Simulation summary

Q: What does PET-MAD-S 1.6+D3(BJ) (machine-learned potential) give for Na$_2$HgSiS$_2$Se$_2$ in Fmm2?
A: The minimum optical phonon frequency ω$_{min}$ at the Γ point (imaginary modes negative) is 26.30 cm⁻¹.

Q: What does HSE06 give for Cd$_3$Zn$_4$Se$_7$ in R3m (remark: without LO-TO splitting)?
A: The highest-frequency Γ mode without LO–TO splitting is 240 cm⁻¹.

Task: estimate the PBEsol result for ZnCd$_4$Se$_5$ in I-4.
Answer: minimum optical phonon frequency ω$_{min}$ at the Γ point (imaginary modes negative) 48.77 cm⁻¹

Task: estimate the PET-OMat-S (machine-learned potential) result for L12 Ni3Mn in Pm-3m.
Answer: average volume per atom 11.2 Å3/atom
Experimentally, it has a volume of 11.60 Å³/atom (diffraction).

Task: estimate the rVV10 result for Pt3TeS5 in Cm (+1.5% uniaxial strain along [010]).
Answer: minimum optical phonon frequency ω$_{min}$ at the Γ point (imaginary modes negative) 56.38 cm⁻¹

Task: estimate the HSE06 result for LaYO$_3$ in P6$_3$/mmc.
Answer: average volume per atom 16.6 Å3/atom

Task: estimate the HSE06 result for Ba$_2$Cu$_2$Cd$_2$S$_5$ in C2/m (uniaxially strained by +1% along [001]).
Answer: theoretical lowest direct bandgap 2.193 eV
Experimentally, unstrained Ba2Cu2Cd2S5 (C2/m) has a band gap of 2.21 eV (UV-vis diffuse reflectance).

Task: estimate the PBEsol result for CsGaNH in P3m1.
Answer: formation energy -0.12 eV/atom

Q: What does SevenNet-l3i5 (machine-learned potential) give for WRh$_5$Al$_4$ in P4/mmm?
A: The formation energy is -0.88 eV/atom.

Task: estimate the r2SCAN result for NiAuCd$_2$ in R3m.
Answer: density 11.53 g/cm^3, mean nearest-neighbor separation 2.715 Å, lattice parameter a 2.949 Å, c 27.57 Å and mean distance between the cadmium site and the 12 closest atoms 2.978 Å

Q: What does r2SCAN give for CdZnS2 in P-4m2?
A: The density is 4.494 g/cm^3, the mean nearest-neighbor separation is 2.399 Å, the lattice parameter a is 3.957 Å, the c is 5.709 Å and the minimum distance from Cd to any other atom is 2.531 Å.

Q: What does SevenNet-l3i5 (machine-learned potential) give for AgRhS$_2$ in R-3m?
A: The single-crystal elastic constant C44 is 2.66 GPa and the Poisson's ratio (Voigt–Reuss–Hill average) is 0.432.

Task: estimate the HSE06 result for MgCd$_4$Se$_5$ in R3m (+1.2% (0001) biaxial strain).
Answer: lattice strain Δd/d$_0$ of the (0001) planes -0.978 %

Task: estimate the HSE06 result for hcp Al in P6$_3$/mmc (applied [1-100]–[0001] shear of +2.4%).
Answer: theoretical band gap E$_g$ 0.00 eV
In experiments on unstrained Al (phase not stated), the band gap is 0 eV (a metal, no gap).

Q: What does r2SCAN give for Ge4S2SeTe in Cm (remark: doubtful: it relaxed to a cell whose proportions differ from the given one's by over 8%)?
A: The VRH shear modulus G is 18.99 GPa, the VRH-averaged elastic modulus E is 47.01 GPa, the Poisson's ratio (Voigt–Reuss–Hill average) is 0.237, the polycrystalline longitudinal sound velocity is 3.362 km s⁻¹ and the polycrystalline transverse sound velocity is 1.973 km s⁻¹.

Task: estimate the r2SCAN result for Sr$_2$AlNbO$_6$ in Fm-3m (under uniaxial strain of +1.6% in the [110] direction, other dimensions fixed).
Answer: mean nearest-neighbor separation 2.095 Å, shortest Sr–X distance (X in the first shell) 2.753 Å and longest center-to-vertex distance in the Sr coordination polyhedron 2.798 Å

Q: What does r2SCAN give for Ba2V3O9 in P21 (+0.5% biaxial strain in the (001) plane)?
A: The lattice parameter a is 8.356 Å, the cell parameter along the b axis is 5.926 Å, the c is 9.337 Å, the density is 4.513 g/cm^3, the mean nearest-neighbor separation is 1.835 Å and the shortest Ba–X distance (X in the first shell) is 2.632 Å.
As measured, Ba2V3O9 (P21) has a = 8.117, b = 5.97, c = 9.29 Å (single crystal, single-crystal diffraction, on the paper's own axes).

Task: estimate the GW (G0W0@HSE06) result for Ba$_2$MgSe$_2$Cl$_2$ in I4/mmm (same cell size and shape as Ba$_2$MgS$_2$Cl$_2$).
Answer: theoretical lowest direct bandgap 3.976 eV

Q: What does r2SCAN give for SnHgSe2 in P63mc (remark: doubtful)?
A: The electron band mass is 0.52 mₑ.

Q: What does rVV10 give for In$_3$Te$_4$ in R-3m (+1% (0001) biaxial strain)?
A: The lattice strain Δd/d$_0$ of the (0001) planes is -1.315 %.

Task: estimate the PBEsol result for sphalerite-type CdTe (under uniaxial strain of +3% in the [001] direction, other dimensions fixed).
Answer: strain energy E$_s$ 4.329 meV atom⁻¹ and stress along the uniaxial loading direction (positive for tension) 1.526 GPa

Q: What does PBEsol give for LuIn3GaN5 in R3m?
A: The VRH shear modulus G is 49.74 GPa, the VRH-averaged elastic modulus E is 133.3 GPa, the single-crystal elastic constant C11 is 224.3 GPa, the single-crystal elastic constant C12 is 101.4 GPa and the single-crystal elastic constant C13 is 85.76 GPa.

Q: What does r2SCAN give for BaCuPF in P4/nmm (same cell size and shape as BaMnPF) (remark: without LO-TO splitting)?
A: The highest-frequency Γ mode without LO–TO splitting is 264 cm⁻¹.

Task: estimate the SCAN result for LiTlC in F-43m.
Answer: average volume per atom 14.1 Å3/atom

Q: What does r²SCAN+D3(BJ) give for TiS$_3$ in P2$_1$/m?
A: The theoretical band gap E$_g$ is 0.50 eV.
Experimentally, TiS3 (P21/m) has a band gap of 1.0 eV.

Q: What does MN15-L give for MgF$_2$ in Pa-3?
A: The theoretical band gap E$_g$ is 8.30 eV.
As measured, MgF2 (P42/mnm) has a band gap of 12.4 eV (reflectance).

Task: estimate the rVV10 result for 1T-VSe2 in P-3m1.
Answer: average volume per atom 20.8 Å3/atom

Task: estimate the rMS-RPBEl result for RbLiCdSeS in C222$_1$.
Answer: average volume per atom 27.8 Å3/atom

Task: estimate the r²SCAN+SOC result for CoIrGe2 in Pmn21 (+2% uniaxial strain along [010]).
Answer: mean density of states in a window of roughly ±0.2 eV centred on E$_F$ 0.689 states/eV per atom

Q: What does PET-MAD-S 1.6 (machine-learned potential) give for Pt3PdSi2 in C222 (remark: doubtful; without LO-TO splitting)?
A: The highest-frequency Γ mode without LO–TO splitting is 396 cm⁻¹.

Q: What does PET-OMAD-S (machine-learned potential) give for Ag2HgGeSSe3 in Cm (+0.5% biaxial strain in the (001) plane)?
A: The average volume per atom is 25.0 Å3/atom.

Q: What does PET-OMat-S (machine-learned potential) give for In$_3$GaAs$_3$P in R3m?
A: The average volume per atom is 27.4 Å3/atom.